Computed values

Formula; Symmetry; Theory; Remark; Atomic volume [Å³ per atom]; experiment
CuPt-ordered In0.5Ga0.5P; R3m, No. 160; DFT-PBEsol; -; 22.7; -
ordered Zn0.5Cd0.5GeP2; I-4, No. 82; SevenNet-0 (machine-learned potential); -; 21.8; -
SrPd2Ge2; I4/mmm, No. 139; DFT-PBEsol; -; 19.5; -
Sb2SeTe2; R-3m; DFT (LDA); -; 29.4; -
Li2SrPbN2; Fmmm, No. 69; PET-OMat-S (machine-learned potential); -; 17.8; -
cubic antiperovskite Ca3GeO; Pm-3m, No. 221; MACE-MPA-0 (machine-learned potential); -; 21.9; volume 21.14 Å³/atom (diffraction)
GeSi4C; P3m1, No. 156; DFT-PBEsol; -; 16.9; -
Cd2SnS3; P21/m, No. 11; DFT-PBE; -; 22.1; -
CsAuI2Cl; I4/mmm, No. 139; MACE-MPA-0 (machine-learned potential); -; 42.1; -
ordered Cd0.6Zn0.4S0.6Se0.4; R3m, No. 160; Stillinger-Weber (force field); -; 23.9; -
ordered TiNiSi0.75Ge0.25; Pm, No. 6; DFT-PBE; -; 13.4; -
wurtzite mercury telluride; P63mc, No. 186; DFT-PBEsol; -; 34.5; HgTe (F-43m): volume 33.50 Å³/atom (diffraction)
ordered Ge0.25Si0.75O2; C2, No. 5; rigid-ion Morse (force field); -; 14.5; -
ordered Sn0.5Ge0.5O2; Cmmm, No. 65; SCAN; -; 10.7; -
W4Te3SSe4; Pm; rev-vdW-DF2; -; 22.2; -
SrPtSi; P213, No. 198; DFT-PBE; -; 23.3; -
PdTa2S2Se4; Cm, No. 8; PBE+D3(BJ); -; 20.4; -
MnNbC2; P63/mmc, No. 194; MACE-MPA-0 (machine-learned potential); -; 9.9; -
GdY5; Pm, No. 6; DFT-PBEsol; -; 31.2; -
PdIr3Si8; Cmmm, No. 65; MACE-MPA-0 (machine-learned potential); -; 15.8; -
ordered VSn0.75Ge0.25H; P-6m2, No. 187; MACE-MPA-0 (machine-learned potential); doubtful: it relaxed to a cell whose proportions differ from the given one's by over 8%; 12.4; -
yttrium oxide; P21/m, No. 11; DFT-PBEsol; -; 13.4; Y2O3 (Ia-3): volume 14.89 Å³/atom (diffraction)
CuAu-ordered GaAs0.5P0.5; P-4m2, No. 115; GFN1-xTB (tight binding); -; 23.2; -
AgI; F-43m; PET-MAD-S 1.6+D3(BJ) (machine-learned potential); -; 34.7; volume 34.31 Å³/atom (diffraction)
In3PAs2; P3m1, No. 156; PET-MAD-S 1.6 (machine-learned potential); -; 27.5; -
silicon-II; -; DFT-PBEsol; -; 15.0; Si (Fd-3m): volume 20.02 Å³/atom (diffraction)
ordered PbS0.5Se0.5; P3m1, No. 156; DFT-PBEsol; -; 33.2; -
SiO2; Pna21; non-SCC DFTB (tight binding); -; 13.9; SiO2 (P3221): volume 12.56 Å³/atom (298 K, diffraction)
anti-PbCl2-type rubidium sulfide; -; DFT-PBEsol; -; 34.0; Rb2S (Fm-3m): volume 37.31 Å³/atom (diffraction)
ScCu2PS2; I4/mmm, No. 139; DFT-PBE; -; 18.7; -
TiTaC2; R-3m, No. 166; DFT-PBEsol; -; 10.5; -
Y4O4TeSe; Cmmm, No. 65; MACE-MPA-0 (machine-learned potential); -; 18.6; -